When unstrained MgV2O6 (monoclinic brannerite-type, C2/m) is measured, the highest zone-centre phonon is 922 cm⁻¹ (powder, 300 K, Raman). At the PBEsol level, magnesium metavanadate [C2/m] ([100] axis strained uniaxially by -1.2%) (remark: doubtful: a label or description may not fit the structure that was computed; without LO-TO splitting) shows an ω_max(Γ) of 999 cm⁻¹.

At the PET-MAD-S 1.6 (machine-learned potential) level, high-pressure clinoenstatite (magnesium metasilicate) [C2/c] (pressurized to 8 GPa) shows a lowest q = 0 optical phonon frequency ν_opt (minus sign if imaginary) of 172.9 cm⁻¹.

According to PBEsol, CdIn4P4Se [R3m] has a hole effective mass (harmonic mean over directions) of 0.118 m0, a modulus of rigidity (Hill average) of 28.13 GPa, a polycrystalline Young's modulus (Hill) of 73.53 GPa, an elastic tensor component C11 of 107.7 GPa and an elastic tensor component C12 of 43.87 GPa.

According to r2SCAN, nickel niobium vanadium oxide (NiNbVO6) [P1] has an incompressibility of 108 GPa.

According to PBEsol, 2H-ScCuO2 [P63/mmc] (sheared by +2.25% between the [0001] and [11-20] axes) (remark: without LO-TO splitting) has an ω_max(Γ) of 740 cm⁻¹.

According to PBEsol, SrZrP2O8 [C2/m] (keeping the BaZrP2O8 lattice) has a lowest q = 0 optical phonon frequency ν_opt (minus sign if imaginary) of -37.78 cm⁻¹, an average high-frequency dielectric constant of 3.030 and a directionally averaged long-wavelength refractive index of 1.741.

At the rev-vdW-DF2 level, hafnium tin selenide (HfSn2Se6) [P-3m1] shows an average volume per atom of 27 Å³/atom.

According to r2SCAN, SrMg2TeO6 [R-3] has an average volume per atom of 13 Å³/atom.

According to rev-vdW-DF2, intermetallic CaHfPt2Al [I-4m2] has a density of states within about 0.2 eV of the Fermi energy of 0.661 states/eV per atom.

At the PET-OMat-S+D3(BJ) (machine-learned potential) level, Cd3Mg2SeTe4 [I-4m2] shows a modulus of rigidity (Hill average) of 12.74 GPa, a polycrystalline Young's modulus (Hill) of 34.61 GPa, an elastic tensor component C11 of 61.89 GPa, an elastic tensor component C12 of 25.88 GPa, an elastic tensor component C13 of 35.71 GPa and an elastic tensor component C33 of 47.68 GPa.

According to r2SCAN, Y4CS3 [I4/mmm] has an average volume per atom of 20 Å³/atom.

At the GW (G₀W₀@r2SCAN) level, Ag2SnS2Te [Cmc21] shows a calculated band gap of 0.9 eV.

At the LAK level, NaYO2 [I41/amd] shows a calculated minimum vertical band gap of 5.094 eV.

According to MS1, Y2HfZrN2O4 [C2] (remark: doubtful: it includes the strain energy of another functional's geometry) has a formation enthalpy of -2.9 eV/atom.

At the GFN1-xTB (tight binding) level, AlB4N5 [Imm2] shows a vt (polycrystal) of 8.101 km/s and a Debye temperature derived from elastic moduli of 1400 K.

At the DD-r2SCANH level, sodium thallium indium bromide (NaTl2InBr4) [P2/m] shows a calculated band gap of 2.8 eV.

According to PBEsol, MgZn4SeTe4 [Imm2] has an effective mass of electrons of 0.10 m0.

According to HSE06, TaZrCN [P63mc] has a density of states within about 0.2 eV of the Fermi energy of 0.214 states/eV per atom.

According to PBEsol, intermetallic MgTaRh2 [Fm-3m] has a lowest q = 0 optical phonon frequency ν_opt (minus sign if imaginary) of 156.7 cm⁻¹.

At the HSE06 level, nickel antimonide (Ni5Sb) [Cmmm] shows an average volume per atom of 12 Å³/atom.

According to optB88-vdW, intermetallic Sr2ZnGa3 [Pmm2] has an average volume per atom of 26 Å³/atom.

At the HISS level, HgIn4Sb4S [R3m] shows a calculated minimum vertical band gap of 0.436 eV and a hole effective mass (harmonic mean over directions) of 0.093 m0.

According to PET-MAD-S 1.6 (machine-learned potential), Y3CuPbS7 [P63] has an elastic tensor component C44 of 27.28 GPa, a Hill-averaged Poisson ratio of 0.318, an isotropic aggregate VP of 4.466 km/s, a vt (polycrystal) of 2.307 km/s and a Debye temperature derived from elastic moduli of 275.5 K.

At the PBEsol level, Ag6S2Se [I4/mmm] (remark: without LO-TO splitting) shows an ω_max(Γ) of 226 cm⁻¹.